{"formula": "rhombohedral KMg2BO3Cl2", "sg": "R32", "xc": "hybrid DFT (HSE06)", "density [g/cm³]": 1.855, "mean distance to the nearest neighbour [Å]": 1.923, "lattice constant a [Å]": 4.939, "lattice constant c [Å]": 27.64, "mean distance from Mg to its 3 nearest neighbours [Å]": 1.949}
{"formula": "monoclinic Be2Zn4S2TeSe3", "sg": "C2", "xc": "DFT (r2SCAN)", "density [g/cm³]": 4.752, "mean distance to the nearest neighbour [Å]": 2.329, "lattice constant a [Å]": 5.466, "lattice constant b [Å]": 16.57, "lattice constant c [Å]": 5.465, "β of the conventional cell [°]": 90.32}
{"formula": "rhombohedral LiRhTe2", "sg": "R-3m", "xc": "hybrid DFT (HSE06)", "density [g/cm³]": 6.659, "mean distance to the nearest neighbour [Å]": 2.756, "lattice constant a [Å]": 3.970, "lattice constant c [Å]": 20.01, "mean distance from the Li site to its 6 nearest neighbours [Å]": 3.024}
{"formula": "trigonal Ga2Al4P3Sb3", "sg": "P3m1", "xc": "DFT (r2SCAN)", "density [g/cm³]": 3.949, "mean distance to the nearest neighbour [Å]": 2.465, "lattice constant a [Å]": 4.102, "lattice constant c [Å]": 20.36, "mean distance from the Sb site to its 4 nearest neighbours [Å]": 2.603}
{"formula": "CaCd2ZnTe4", "sg": "I-4", "xc": "DFT (r2SCAN)", "density [g/cm³]": 4.903, "mean distance to the nearest neighbour [Å]": 2.764, "lattice constant a [Å]": 6.554, "lattice constant c [Å]": 13.26, "mean distance from the Ca site to its 4 nearest neighbours [Å]": 3.032}
{"formula": "cubic Ag3Cd", "sg": "Pm-3m", "xc": "DFT (r2SCAN)", "density [g/cm³]": 10.08, "mean distance to the nearest neighbour [Å]": 2.939, "lattice constant a [Å]": 4.157, "mean distance from the Cd site to its 12 nearest neighbours [Å]": 2.939}
{"formula": "SnZrCl6", "sg": "R-3", "xc": "hybrid DFT (HSE06)", "density [g/cm³]": 2.998, "mean distance to the nearest neighbour [Å]": 2.521, "lattice constant a [Å]": 6.670, "lattice constant c [Å]": 18.23, "mean distance from the Cl site to its 2 nearest neighbours [Å]": 2.666}
{"formula": "tetragonal Ti3C2N", "sg": "I4/mmm", "xc": "DFT (r2SCAN)", "density [g/cm³]": 5.059, "mean distance to the nearest neighbour [Å]": 2.141, "lattice constant a [Å]": 3.040, "lattice constant c [Å]": 12.90, "mean distance from the Ti site to its 6 nearest neighbours [Å]": 2.150}
{"formula": "tetragonal Ir5LiAl4", "sg": "P4/mmm", "xc": "DFT (r2SCAN)", "density [g/cm³]": 13.63, "mean distance to the nearest neighbour [Å]": 2.547, "lattice constant a [Å]": 2.973, "lattice constant c [Å]": 14.83, "mean distance from the Li site to its 14 nearest neighbours [Å]": 2.698}
{"formula": "cubic MgCd2Zn", "sg": "Fm-3m", "xc": "DFT (PBEsol)", "density [g/cm³]": 6.850, "mean distance to the nearest neighbour [Å]": 2.915, "lattice constant a [Å]": 6.731, "mean distance from the Cd site to its 8 nearest neighbours [Å]": 2.915}
{"formula": "Ta2Al3Pb", "sg": "Fmmm", "xc": "DFT (r2SCAN)", "density [g/cm³]": 8.109, "mean distance to the nearest neighbour [Å]": 2.790, "lattice constant a [Å]": 5.661, "lattice constant b [Å]": 9.524, "lattice constant c [Å]": 9.876, "mean distance from the Pb site to its 6 nearest neighbours [Å]": 2.841}
{"formula": "orthorhombic Sr2Au2ZnSi5", "sg": "Amm2", "xc": "DFT (PBEsol)", "density [g/cm³]": 6.685, "mean distance to the nearest neighbour [Å]": 2.658, "lattice constant a [Å]": 6.213, "lattice constant b [Å]": 6.137, "lattice constant c [Å]": 10.10, "mean distance from Zn to its 4 nearest neighbours [Å]": 2.555}
{"formula": "Mg2Sr", "sg": "Fd-3m", "xc": "DFT (PBEsol)", "density [g/cm³]": 2.473, "mean distance to the nearest neighbour [Å]": 3.369, "lattice constant a [Å]": 9.012, "mean distance from the Sr site to its 16 nearest neighbours [Å]": 3.778}
{"formula": "CuCdI3", "sg": "C2/m", "xc": "rVV10", "density [g/cm³]": 5.485, "mean distance to the nearest neighbour [Å]": 2.756, "lattice constant a [Å]": 18.67, "lattice constant b [Å]": 4.328, "lattice constant c [Å]": 8.550, "β of the conventional cell [°]": 102.6}
{"formula": "tetragonal BaMoN2", "sg": "P4/nmm", "xc": "DFT (r2SCAN)", "density [g/cm³]": 6.598, "mean distance to the nearest neighbour [Å]": 2.151, "lattice constant a [Å]": 4.025, "lattice constant c [Å]": 8.119, "mean distance from the Mo site to its 5 nearest neighbours [Å]": 2.069}
{"formula": "hexagonal vanadium diboride", "experiment": "density = 5.1 g/cm³ (hexagonal, theoretical density), a = 2.998, c = 3.055 Å (C32 (AlB2 type))", "xc": "DFT (r2SCAN)", "density [g/cm³]": 5.181, "mean distance to the nearest neighbour [Å]": 1.912, "lattice constant a [Å]": 2.986, "lattice constant c [Å]": 3.013, "mean distance from V to its 12 nearest neighbours [Å]": 2.289}
{"formula": "orthorhombic InGaTe2", "sg": "Pmn21", "xc": "DFT (PBEsol)", "density [g/cm³]": 6.512, "mean distance to the nearest neighbour [Å]": 2.740, "lattice constant a [Å]": 4.292, "lattice constant b [Å]": 11.33, "lattice constant c [Å]": 4.612, "mean distance from the Te site to its 3 nearest neighbours [Å]": 2.817}
{"formula": "cubic MgHfF6", "sg": "Fm-3m", "experiment": "a = 7.916 Å (single crystal, 301 K, single-crystal X-ray diffraction)", "xc": "DFT (r2SCAN)", "density [g/cm³]": 4.184, "mean distance to the nearest neighbour [Å]": 1.980, "lattice constant a [Å]": 7.952}
{"formula": "RbKPb2Sb2", "sg": "P4mm", "xc": "DFT (r2SCAN)", "density [g/cm³]": 5.386, "mean distance to the nearest neighbour [Å]": 3.380, "lattice constant a [Å]": 5.393, "mean distance from the Pb site to its 4 nearest neighbours [Å]": 3.233}
{"formula": "orthorhombic La2Ag4Zn3In", "sg": "Amm2", "xc": "DFT (PBEsol)", "density [g/cm³]": 8.002, "mean distance to the nearest neighbour [Å]": 2.681, "lattice constant a [Å]": 6.534, "lattice constant b [Å]": 6.788, "lattice constant c [Å]": 9.548, "mean distance from Zn to its 5 nearest neighbours [Å]": 2.553}
{"formula": "monoclinic Ba2OBrI", "sg": "C2/m", "xc": "DFT (r2SCAN)", "density [g/cm³]": 4.230, "lattice constant a [Å]": 16.73, "lattice constant b [Å]": 4.677, "lattice constant c [Å]": 10.01, "β of the conventional cell [°]": 94.47, "mean distance from the Ba site to its first shell of neighbours [Å]": 2.556}
{"formula": "rock-salt barium monoxide", "case": "+1.2% (001) biaxial strain", "experiment": "unstrained BaO (cubic, Fm-3m): density = 5.992 g/cm³ (single crystal, 298 K)", "xc": "DFT (r2SCAN)", "density [g/cm³]": 5.885, "mean distance to the nearest neighbour [Å]": 2.748, "shortest distance from O to its first shell of neighbours [Å]": 2.748, "longest distance from O to its first shell of neighbours [Å]": 2.805, "strain normal to the (001) plane [%]": -0.852}
{"formula": "Li2MgCdN2", "sg": "R3m", "xc": "DFT (r2SCAN)", "density [g/cm³]": 4.360, "mean distance to the nearest neighbour [Å]": 2.168, "lattice constant a [Å]": 3.592, "lattice constant c [Å]": 18.26, "mean distance from the Cd site to its 10 nearest neighbours [Å]": 2.482}
{"formula": "orthorhombic In3AlNSb3", "sg": "Amm2", "xc": "DFT (r2SCAN)", "density [g/cm³]": 5.551, "mean distance to the nearest neighbour [Å]": 2.426, "lattice constant a [Å]": 4.232, "lattice constant b [Å]": 8.643, "lattice constant c [Å]": 12.28, "mean distance from the N site to its 4 nearest neighbours [Å]": 2.304}